B3LYP gives BaSb (barium antimonide) (P-6m2, no. 187) a theoretical band gap of 1.15 eV.

PBEsol predicts that RbKZn2Sb2 (P-3m1) has an atomic volume of 31.2 Å^3/atom.

r2SCAN gives Cs4Au4Se2TeS (Imm2, no. 44) a reciprocal of the direction-averaged inverse hole effective mass of 0.793 m_e.

LDA gives Cu2TlAlSeS3 (P1, no. 1) (remark: doubtful: the gap is so narrow that the bands may be crossed or inverted) a theoretical band gap of 0.08 eV.

PBEsol predicts that Ca3AlO (calcium aluminum oxide) (Pm-3m, no. 221) has a bulk modulus B of 55 GPa.

Measurements on PbSnO3 (Fd-3m) find a band gap of 2.8 eV (powder, UV-vis diffuse reflectance). HSE06 predicts that PbSnO3 (R-3) (remark: doubtful: it relaxed to a cell whose proportions differ from the given one's by over 8%) has a theoretical direct gap E_g,dir of 4.507 eV.

MS2 predicts that the Mg-Zr-Pd-Ga compound MgZrPdGa (F-43m, no. 216) has a ΔH_f of -0.59 eV atom⁻¹.

HSE06 predicts that BaLa2Ag3 (P4/mmm) has a bulk modulus B of 38 GPa.

PBEsol predicts that GaAl2P3 (gallium aluminum phosphide) (Imm2, no. 44) (uniaxially strained by +2% along [100]) has a frequency of the lowest Γ-point optical mode (negative values denote imaginary frequencies) of 111.5 cm^-1, an orientationally averaged electronic relative permittivity ε_r,∞ of 9.091, an orientation-averaged phonon thermal conductivity at room temperature of 37.93 W m⁻¹ K⁻¹, a Tr(κ_L)/3 at room temperature with zero isotopic mass variance of 38.73 W m⁻¹ K⁻¹ and a n_∞ (orientational average) of 3.015.

r2SCAN predicts that Ca2As (calcium arsenide) (I4/mmm, no. 139) has a mean density of states in a window of roughly ±0.4 eV centred on E_F of 0.220 states/eV per atom and a Γ-point frequency of the computational cell's topmost phonon branch of 279.7 cm^-1.

r²SCAN+rVV10 predicts that the Ca-Ni-Au compound CaNiAu (Imma, no. 74) (remark: doubtful: it includes the strain energy of another functional's geometry) has a ΔH_f of -0.43 eV atom⁻¹.

When WSe2 (P63/mmc) is measured, the band gap is 1.2 eV (n-type). evGW@r²SCAN predicts that 2H-tungsten diselenide (shear strain of +4.5% between the [11-20] and [0001] directions) has a theoretical band gap of 1.52 eV.

r2SCAN gives KGe2H3O5 (P1, no. 1) a theoretical band gap of 2.10 eV.

HSE06 gives InGa6As5Sb2 (Imm2) (-1% biaxial strain in the (001) plane) a theoretical band gap of 0.56 eV.

HSE06+BSE predicts that AlBN2 (R3m, no. 160) (pressure: 4.5 GPa) has an index of refraction n at a wavelength of 589 nm accounting for electron-hole attraction of 2.257.

r2SCAN predicts that ScAlN2 (scandium aluminum nitride) (P4/mmm, no. 123) (+1.6% (001) biaxial strain) has a length of lattice vector a of 3.098 Å, a c of 4.279 Å, a theoretical density of 4.041 g/cm³, an average nearest-neighbor distance of 2.139 Å, a smallest first-neighbour distance of nitrogen of 2.139 Å and a maximum first-shell bond length around nitrogen of 2.191 Å.

r2SCAN predicts that NiPtGe (nickel platinum germanide) (F-43m, no. 216) (using the PdPtGe cell parameters) has a net magnetic moment μ of 0.13 μ_B/atom.

rVV10 gives I8BrCl3 (P1, no. 1) (remark: doubtful) a reciprocal of the direction-averaged inverse hole effective mass of 0.821 m_e.

MACE-MPA-0 (machine-learned potential) gives Sn2Si3C4Ge (I-4m2, no. 119) a frequency of the lowest Γ-point optical mode (negative values denote imaginary frequencies) of 74.08 cm^-1.

HSE06 gives Ti6O (titanium oxide) (P-31m, no. 162) (remark: doubtful: it includes the strain energy of another functional's geometry) a ΔH_f of -0.86 eV atom⁻¹.

r²SCAN+SOC gives Pb4MgTeSe4 (I4/m) a theoretical band gap of 0.62 eV.

r2SCAN predicts that LaSc3S4 (Pm-3m) (+0.75% biaxial strain in the (001) plane) has an atomic volume of 20.4 Å^3/atom.

HISS+SOC gives Na2HfWO6 (R-3) (remark: without LO-TO splitting) a maximum zone-center phonon frequency (no LO-TO splitting) of 988 cm^-1.

HSE06+D3(BJ) gives aluminum monotelluride (R-3m, no. 166) a theoretical band gap of 1.58 eV.